{"compound": "Ru2CoNiSi8", "space_group": "R3m", "method": "r2SCAN", "energy of formation [eV per atom]": -0.35}
{"compound": "VW", "space_group": "R-3m", "method": "MACE-MPA-0 (machine-learned potential)", "volume [Å³ per atom]": 14.9}
{"compound": "HfWC", "space_group": "P3m1", "method": "r2SCAN", "lowest optical phonon at the zone centre (negative if imaginary) [cm⁻¹]": 118.0}
{"compound": "L11 NiCu", "space_group": "R-3m", "method": "vdW-DF-cx", "volume [Å³ per atom]": 10.9}
{"compound": "alpha-CsPbI3", "space_group": "Pm-3m", "method": "r2SCAN", "calculated band gap [eV]": 1.73}
{"compound": "Ga3InN4", "space_group": "Cm", "method": "PBEsol", "calculated smallest direct gap [eV]": 0.980, "measured": "In0.25Ga0.75N (alloy, wurtzite, P63mc): band gap = 2.71 eV (film, spectroscopic ellipsometry)"}
{"compound": "La2CoZrO6", "space_group": "P4/mmm", "method": "PW91+U", "density of states within about 0.2 eV of the Fermi level [states/eV per atom]": 0.254, "spin polarisation near the Fermi level [%]": -97.14, "largest spin moment on one atom [μB]": 2.792}
{"compound": "RbLi2CuO2", "space_group": "I4mm", "method": "MACE-MPA-0 (machine-learned potential)", "remark": "doubtful: it relaxed to a cell whose proportions differ from the given one's by over 8%", "energy of formation [eV per atom]": -1.35}
{"compound": "RbTiOSe", "space_group": "Pmm2", "method": "MACE-MPA-0 (machine-learned potential)", "lowest optical phonon at the zone centre (negative if imaginary) [cm⁻¹]": 45.52}
{"compound": "InGa5As6", "space_group": "P3m1", "system": "uniaxial [0001] strain of -1%", "method": "GFN1-xTB (tight binding)", "remark": "without LO-TO splitting", "top optical phonon [cm⁻¹]": 260}
{"compound": "Li6CSe", "space_group": "P-6m2", "method": "PET-MAD-S 1.6 (machine-learned potential)", "energy of formation [eV per atom]": -0.31}
{"compound": "SrFe2TiO6", "space_group": "R3", "method": "PBEsol", "largest spin moment on one atom [μB]": 3.586}
{"compound": "Li2BiNbO6", "space_group": "Amm2", "system": "+3% [010] uniaxial strain, lateral dimensions fixed", "method": "LAK", "hole mass (harmonic mean over directions) [m_e]": 3.081}
{"compound": "TaNb5As2P4", "space_group": "Imm2", "system": "ε_biax = -0.5% in the (001) plane", "method": "PBEsol", "volume [Å³ per atom]": 16.0}
{"compound": "In2PSb", "space_group": "P3m1", "system": "ε_biax = +1% in the (11-20) plane", "method": "PBEsol", "energy relative to the unstrained cell [meV/atom]": 1.728, "mean in-plane stress, positive in tension [GPa]": 0.931}
{"compound": "Sr2CuO2I2", "space_group": "I4/mmm", "system": "-1.6% uniaxial strain along [110]", "method": "LDA", "energy relative to the unstrained cell [meV/atom]": 2.192, "uniaxial stress, positive in tension [GPa]": -2.025}